Calculated properties

With mTASK, we obtain for AgInSSe [I212121] a calculated band gap of 1.42 eV.

With HSE12s, we obtain for Au2ZnGa2 [No. 164] a calculated band gap of 0.00 eV.

With GW (G0W0 from PBEsol), we obtain for GaAl2As2Sb [I-4m2] (+2.25% uniaxial strain along [100], other dimensions held) a calculated band gap of 1.45 eV.

Calculations on Ca4SnPbTe6 [No. 12] with HSE06 yield a calculated band gap of 1.81 eV.

Calculations on SrPtAgGe2 [No. 119] with HSE06 yield a calculated band gap of 0.00 eV.

With HSE06, we obtain for TaNbV3 [Cm] (at 12 GPa) a calculated band gap of 0.00 eV.

Calculations on Ru3Rh [No. 194] with HSE06 yield a calculated band gap of 0.00 eV.

With vdW-DF3-opt1, we obtain for Co2PtPdSi2 [No. 99] a calculated band gap of 0.00 eV.

Calculations on RbLuRuH6 [F-43m] with HSE06 yield a calculated band gap of 3.51 eV.

With GW (G0W0 from r2SCAN), we obtain for SrPtAs2O8 [No. 12] a calculated band gap of 3.78 eV.

With vdW-DF2, we obtain for YPdP [P63/mmc] (+3% biaxial strain in the (0001) plane) a calculated band gap of 0.00 eV.

Experiment gives Ti2S (Pnnm) a band gap of 0 eV (metallic, no gap). Calculations on Ti2S [No. 194] with LAK yield a calculated band gap of 0.00 eV.

Calculations on CdZn3W4O16 [No. 3] with PBE0-1/3+SOC yield a calculated band gap of 5.89 eV.

Calculations on RuCo3 [No. 166] with PBEsol+DMFT yield a calculated band gap of 0.00 eV.

With PBEsol, we obtain for SrCoF6 [R-3m] (+2.25% uniaxial strain along [1-100]) a calculated band gap of 0.00 eV.

Calculations on La2Y2PSbBi2 [No. 10] ((100) in-plane biaxial strain of +2.4%, no out-of-plane cell relaxation) with HSE06 yield a calculated band gap of 0.00 eV.

With HSE12, we obtain for MgNi2In [No. 194] a calculated band gap of 0.00 eV.

With LDA, we obtain for Ag3CuAu2Sn2 [No. 38] (in the Ag3CuNi2Sn2 lattice) a calculated band gap of 0.00 eV.

Calculations on ZrNiCdAl [P-6m2] with PBEsol+DMFT yield a calculated band gap of 0.00 eV.

Calculations on Zr4GeC2As [No. 187] with HSE06 yield a calculated band gap of 0.00 eV.

Experiment gives CdSe (P63mc) a band gap of 1.8 eV (0 K). Calculations on wurtzite CdSe with PBEsol yield a calculated band gap of 0.54 eV.

With HSE06, we obtain for KAg2BiCl6 [No. 148] a calculated band gap of 4.51 eV.

Experimentally, Ca3WO6 (P21/c) has a band gap of 3.6 eV (powder, diffuse reflectance). With rev-vdW-DF2, we obtain for double perovskite Ca3WO6 a calculated band gap of 3.23 eV.

Calculations on MoSn3S6Se2 [No. 12] with PBEsol yield a calculated band gap of 0.00 eV.

With HSE06, we obtain for PbCdSn2Te4 [No. 10] (under uniaxial strain of -1.6% in the [001] direction) a calculated band gap of 0.00 eV.

Calculations on Ba2AuCu [No. 38] (in the Ca2AuCu lattice) with PBEsol yield a calculated band gap of 0.00 eV.

With BEEF-vdW, we obtain for NbNi2 [No. 63] a calculated band gap of 0.00 eV.

Calculations on Mg2HfZrCu4 [No. 123] with HSE06 yield a calculated band gap of 0.00 eV.

With r2SCAN+rVV10, we obtain for CrTe2 [No. 194] (remark: not the ground state; doubtful) a calculated band gap of 0.46 eV.

Calculations on LiBC [No. 187] with HSE06 yield a calculated band gap of 0.00 eV.

With HSE06, we obtain for α-TiAu (uniaxial ε_[001] = +2.4%, ε⊥ = 0) a calculated band gap of 0.00 eV.

With HSE06, we obtain for AgAuAl2Se4 [No. 82] a calculated band gap of 1.68 eV.